Simulation summary

NiSe (Fm-3m) (+1.5% biaxial strain in the (001) plane) was studied in PBE, where its average DOS within approximately ±0.2 eV of the Fermi level equals 0.806 states/eV per atom, its average Fermi velocity equals 6.522 10⁵ m/s, its E_strain equals 5.331 meV/atom and its average in-plane stress (σ_xx + σ_yy)/2 (tensile > 0) equals 3.299 GPa.
HfZr (P-6m2) (-4.5% biaxial strain in the (0001) plane, other dimensions held) was studied in WC, where its average DOS within approximately ±0.2 eV of the Fermi level equals 1.015 states/eV per atom and its average Fermi velocity equals 3.243 10⁵ m/s.
Na₂Hg₂CTe (P6̄m2) was studied in r²SCAN, where its average DOS within approximately ±0.2 eV of the Fermi level equals 0.305 states/eV per atom.
Within LDA (VWN), rutile-type copper(II) fluoride (P4₂/mnm) is found to have an average DOS within approximately ±0.2 eV of the Fermi level of 1.179 states/eV per atom and a largest on-site spin moment of 0.000 μB. As measured, CuF2 (P21/c) has an ordered moment of 0.75 μB (for Cu, at 1.9 K, by neutron diffraction, on a powder).
Within r2SCAN+rVV10, TiIr₂PdSi₄ (Pm) (on the lattice of TiIr2NiSi4) is found to have an average DOS within approximately ±0.2 eV of the Fermi level of 0.364 states/eV per atom.
Mn₂NCl (P4̄m2) was studied in PW91, where its average DOS within approximately ±0.2 eV of the Fermi level equals 0.637 states/eV per atom, its average Fermi velocity equals 2.328 10⁵ m/s, its spin polarization near E_F equals -43.69 % and its largest on-site spin moment equals 2.801 μB.
Within rSCAN, PtAgCu₂ (R3̄m) is found to have an average DOS within approximately ±0.2 eV of the Fermi level of 0.312 states/eV per atom and an average Fermi velocity of 9.534 10⁵ m/s.
Within PBEsol, Li₂RhGa (F4̄3m) is found to have an average DOS within approximately ±0.2 eV of the Fermi level of 0.329 states/eV per atom and an average Fermi velocity of 7.824 10⁵ m/s.
FeIr₂Ni₄Ge (P4/mmm) (-1% biaxial strain in the (100) plane) was studied in PBE, where its average DOS within approximately ±0.2 eV of the Fermi level equals 0.819 states/eV per atom, its spin polarization near E_F equals -17.60 %, its largest on-site spin moment equals 2.850 μB, its E_strain equals 3.253 meV/atom and its average in-plane stress (σ_xx + σ_yy)/2 (tensile > 0) equals -4.168 GPa.
IrPtGeSi (P2₁/m) (-3% uniaxial strain along [010]) was studied in PBEsol, where its average DOS within approximately ±0.2 eV of the Fermi level equals 0.167 states/eV per atom, its E_strain equals 8.411 meV/atom and its axial stress under uniaxial loading (tensile positive) equals -5.782 GPa.
In (I41/amd) was studied in r²SCAN, where its average DOS within approximately ±0.2 eV of the Fermi level equals 0.527 states/eV per atom and its average Fermi velocity equals 13.34 10⁵ m/s.
Within AM05, La₃In (P6₃/mmc) (-3.6% biaxial strain in the (10-10) plane) is found to have an average DOS within approximately ±0.2 eV of the Fermi level of 1.217 states/eV per atom.
titanium aluminide (TiAl) (P4/nmm) was studied in rSCAN, where its average DOS within approximately ±0.2 eV of the Fermi level equals 0.900 states/eV per atom and its average Fermi velocity equals 2.653 10⁵ m/s.
cubic Laves phase ScNi₂ was studied in PBEsol, where its average DOS within approximately ±0.2 eV of the Fermi level equals 0.725 states/eV per atom.
TiNbAlC (P-3m1) (-0.75% biaxial strain in the (0001) plane) was studied in PBE, where its average DOS within approximately ±0.2 eV of the Fermi level equals 0.295 states/eV per atom.
Ga2TeSe (R-3m) (+2% biaxial strain in the (11-20) plane) was studied in SCAN, where its average DOS within approximately ±0.2 eV of the Fermi level equals 0.402 states/eV per atom.